Benchmark for NpBr3 (P63/m)

Volume: calculated: SevenNet-0+D3(BJ) (machine-learned potential) 29.06 Å³/atom; HISS 30.35 Å³/atom; PET-OMat-S (machine-learned potential) 30.68 Å³/atom; LDA+U 28.23 Å³/atom; PET-OMat-S+D3(BJ) (machine-learned potential) 28.84 Å³/atom; DFT-HSE06 30.49 Å³/atom; r2SCAN+rVV10 29.77 Å³/atom; DFT-r2SCAN 30.4 Å³/atom; DFT-PBEsol 28.57 Å³/atom; N12 29.67 Å³/atom; r2SCAN+U 30.82 Å³/atom; r2SCAN-L 30.19 Å³/atom; PBEsol+U 29.36 Å³/atom; HSE03 30.41 Å³/atom | measured: 29.73 Å³/atom (diffraction)
Lattice constant a: calculated: DFT-PBEsol 7.787 Å | measured: 7.917 Å (diffraction)
Formation energy: calculated: DFT-PBEsol -1.392 eV/atom; r2SCAN+U -1.975 eV/atom; DFT-r2SCAN -2.087 eV/atom; N12 -1.434 eV/atom; PET-OMat-S+D3(BJ) (machine-learned potential) -1.559 eV/atom; SevenNet-0+D3(BJ) (machine-learned potential) -1.47 eV/atom; r2SCAN+rVV10 -1.952 eV/atom | measured: -725 kJ/mol, or -1.88 eV/atom (formation enthalpy, hexagonal, 298 K)